Computed values

With vdW-DF3-opt1, we obtain for cubic AlHfIrSr (F-43m, #216) a formation energy from the elements of -0.2 eV atom⁻¹. With hybrid DFT (HSE06), we obtain for tetragonal Bi₂GaIn (I-42d, #122) (remark: doubtful: it includes the strain energy of another functional's geometry) a formation energy from the elements of -0.1 eV atom⁻¹. With DFT (r2SCAN), we obtain for orthorhombic Al₃AsInP₃ (Pmm2, #25) a Voigt–Reuss–Hill shear modulus of 45.28 GPa, a Young's modulus (Voigt–Reuss–Hill average) of 114.5 GPa, a ν_VRH of 0.265, a HV (empirical estimate) of 6.837 GPa and a vL (polycrystal) of 6.465 km/s. With DFT-PBEsol, we obtain for tetragonal BiCs₂PSr₂ (P4mm, #99) (+3% (100) biaxial strain, out-of-plane dimension fixed) (remark: without LO-TO splitting) a highest Γ-point phonon frequency of 180 1/cm. With DFT-PBEsol, we obtain for hexagonal HfMgZn₄ (P6/mmm, #191) (remark: without LO-TO splitting) a highest Γ-point phonon frequency of 276 1/cm. Calculations on rhombohedral CrGeTe₃ (R-3, #148) with DFT (LDA) yield a net magnetic moment μ of 0.6 Bohr magnetons per atom. Experiment gives it a net moment of 0.6 μB/atom (roughly, at 2 K, by SQUID magnetometry, on a single crystal). Calculations on tetragonal AuMg₃Pt₂ (P4/mmm, #123) (+0.75% (110) biaxial strain) with DFT (r2SCAN) yield a lattice parameter a of 3.026 Å, a unit cell dimension c of 10.64 Å, a crystallographic density Dx of 11.25 g/cc, an avg. NN distance rNN of 2.739 Å, a minimum first-shell distance around Pt of 2.711 Å and a longest Pt–neighbour distance in the first coordination sphere of 3.026 Å. With MACE-MPA-0 (machine-learned potential), we obtain for monoclinic As₂BaSb₂Sr (Pm, #6) an atomic volume of 31 A^3/atom. With rVV10, we obtain for Hf3Se4Te2 (P-3m1) an atomic volume of 28 A^3/atom. With r²SCAN+rVV10, we obtain for trigonal Mo₄S₃SeTe₄ (P3m1, #156) (-0.8% (0001) biaxial strain) an atomic volume of 22 A^3/atom. With DFT-PBEsol, we obtain for orthorhombic MoRu₂Ta₄W (Amm2, #38) a formation energy from the elements of -0.3 eV atom⁻¹. Calculations on cubic Ni₃Sb (Pm-3m, #221) with HISS yield a computed energy band gap of 0.0 eV. With PET-OMat-S (machine-learned potential), we obtain for hexagonal C₂N₃Ti₅ (P-6m2, #187) a C44 of 37.72 GPa and a ν_VRH of 0.313. Measurements on C2N3Ti5 (alloy, Fm-3m) find a Poisson's ratio of 0.212 (298 K, sound velocity). With DFT-PBEsol, we obtain for tetragonal Pd₂SrZr (P4/mmm, #123) (-1% (001) biaxial strain) a computed energy band gap of 0.0 eV. Calculations on monoclinic AuNaO₂ (C2/m, #12) with hybrid DFT (HSE06) yield an atomic volume of 14 A^3/atom. Calculations on rhombohedral Hg₆S₂Se₅Zn (R3m, #160) with DFT (r2SCAN) yield a lattice parameter a of 4.260 Å, a unit cell dimension c of 73.53 Å, a crystallographic density Dx of 7.449 g/cc and an avg. NN distance rNN of 2.578 Å. With DFT (r2SCAN), we obtain for tetragonal AgTiZr (I4mm, #107) (+2% strain along [100], no Poisson relaxation) a density of states within about 0.2 eV of the Fermi energy of 0.576 states/eV per atom, an avg. Fermi velocity vF of 3.551 10⁵ m/s, a strain energy of 3.884 meV atom⁻¹ and an applied uniaxial stress (σ > 0 for tension) of 3.250 GPa. With DFT (r2SCAN), we obtain for monoclinic Ge₃Mn₂Pd₂SiSr₂ (C2, #5) an atomic volume of 20 A^3/atom. With DFT (LDA), we obtain for Sr3AsCl3 (Pm-3m) an atomic volume of 30 A^3/atom. Calculations on YNiSiN (P4/nmm) with DFT (LDA) yield a formation energy from the elements of -1.4 eV atom⁻¹. Calculations on Li2TiF6 (Fm-3m) with DFT (LDA) yield a lowest zone-centre optic mode frequency (negative when imaginary) of -230.3 1/cm, a mean high-frequency relative permittivity of 2.441, a n∞ (orientational average) of 1.562 and an optical anisotropy Δn (ne − no) of 0.000. Calculations on trigonal IrTe₂Tl (P-3m1, #164) with optB88-vdW yield a lowest zone-centre optic mode frequency (negative when imaginary) of 36.37 1/cm. Calculations on NiCu3 (Cmmm) with rSCAN yield a formation energy from the elements of 0.0 eV atom⁻¹. Calculations on hexagonal Hf₅O₆Zr (P-6, #174) with DFT (r2SCAN) yield a lattice parameter a of 5.225 Å, a unit cell dimension c of 6.356 Å, a crystallographic density Dx of 11.93 g/cc, an avg. NN distance rNN of 2.161 Å, a minimum first-shell distance around Zr of 2.264 Å and a longest Zr–neighbour distance in the first coordination sphere of 2.264 Å. Calculations on monoclinic CCrN₂Nb₂ (Pm, #6) with optPBE-vdW yield a density of states within about 0.4 eV of the Fermi energy of 0.389 states/eV per atom. With OFR2, we obtain for rhombohedral AuScTe₂ (R-3m, #166) (remark: doubtful: the gap is so narrow that the bands may be inverted) an electron effective mass m* of 0.26 m0. With PET-MAD-S 1.6 (machine-learned potential), we obtain for tetragonal CuLaScSi₂ (I-4m2, #119) (remark: without LO-TO splitting) a highest Γ-point phonon frequency of 357 1/cm. With SOGGA11, we obtain for trigonal AgGaTe₂ (P3m1, #156) (in the InGaTe₂ lattice) a computed energy band gap of 0.0 eV. In experiments on unstrained AgGaTe2 (chalcopyrite, I-42d), the band gap is 1.32 eV (298 K, direct). Calculations on monoclinic BaO₃Pd (C2/m, #12) with r²SCAN+D3(BJ)-ATM (remark: doubtful) yield an electron effective mass m* of 1.14 m0. With DFT (r2SCAN), we obtain for monoclinic AuBaNaTe₂ (P2/c, #13) an atomic volume of 36 A^3/atom. With SOGGA, we obtain for YFe2Ga2C (P4/mmm) a density of states within about 0.2 eV of the Fermi energy of 0.623 states/eV per atom. With PBEsol+D3(BJ), we obtain for rhombohedral CGe (R-3m, #166) (-1.5% (0001) biaxial strain, out-of-plane dimension fixed) a strain energy of 9.391 meV atom⁻¹ and a mean in-plane stress σ∥ (positive = tensile) of -7.775 GPa.